Calculated properties

Ag$_3$AsSe$_4$ (space group P-43m, cubic), biaxial ε$_∥$ = -1.6%, (111) plane / PBEsol / volume: 24.9 Å³/atom
Fe4Ir (space group I4/m), +3% uniaxial strain along [110] / PBEsol (remark: without LO-TO splitting) / top optical phonon: 301 cm-1
CdZnO$_2$ (space group P6$_3$/mmc, hexagonal) / PBEsol+U / volume: 15.1 Å³/atom
MnSe (space group I-4m2) / HSE06 / volume: 25.8 Å³/atom; vs measured: MnSe (P63mc): volume 24.70 Å³/atom (diffraction)